Calculated properties

DFT (LDA) gives Co4VTa [F-43m] (-1.2% [001] uniaxial strain) (remark: doubtful) a total magnetic moment per atom of 0.00 μB per atom.

PBE+U predicts that AgCdFeF6 [P321] has a total magnetic moment per atom of 0.56 μB per atom.

mBJ predicts that NiCdMg4O6 [P2/m] has a total magnetic moment per atom of 0.17 μB per atom.

DFT-r2SCAN predicts that Ni3Pt2Fe5 [P2/m] (at a pressure of 12 GPa) has a total magnetic moment per atom of 1.70 μB per atom.

DFT-PBE gives Ni3FeSi2 [P-3m1] (at a pressure of 6 GPa) a total magnetic moment per atom of 0.15 μB per atom.

r2SCAN+rVV10 gives Ti3SrO6 [P4/mmm] a total magnetic moment per atom of 0.20 μB per atom.

DFT-PBEsol gives GaFe2Mn [I4/mmm] (biaxially strained by +2.25% in the (001) plane) a total magnetic moment per atom of 0.00 μB per atom.

DFT-PBE gives CrNiAs [P-62m] (-1.2% biaxial strain in the (0001) plane) a total magnetic moment per atom of 0.98 μB per atom. Experimentally, unstrained CrNiAs (P-62m) has a saturation moment per atom of 0.3713 μB (powder, 4.2 K, SQUID magnetometry).

AM05 gives PtMnGe [P6_3/mmc] a total magnetic moment per atom of 1.21 μB per atom. Measurements on PtMnGe (P-62c) find a saturation moment per atom of 1.1 μB (powder, 1.8 K, SQUID magnetometry).

DFT-PBE gives RuPbO4 [Cmmm] a total magnetic moment per atom of 0.00 μB per atom.

DFT-r2SCAN predicts that VMn2Na3O8 [P-3m1] has a total magnetic moment per atom of 0.43 μB per atom.

DFT-PBE gives CeNa2Te2F [Cmmm] a total magnetic moment per atom of 0.17 μB per atom.

DFT (LDA) predicts that Mn2AuAl [Pmmm] (+1.5% biaxial strain in the (001) plane, other dimensions held) has a total magnetic moment per atom of 1.44 μB per atom.

LDA+U predicts that Mn4ZnCdO8 [F222] (biaxially strained by +1.5% in the (001) plane) has a total magnetic moment per atom of 0.00 μB per atom.

DFT (LDA) predicts that MnZnSeTe [R-3m] (keeping the CdMnSeTe lattice) has a total magnetic moment per atom of 0.86 μB per atom.

DFT-PBE predicts that CrNbCSi [R3m] (-2.4% biaxial strain in the (0001) plane, other dimensions held) has a total magnetic moment per atom of 0.07 μB per atom.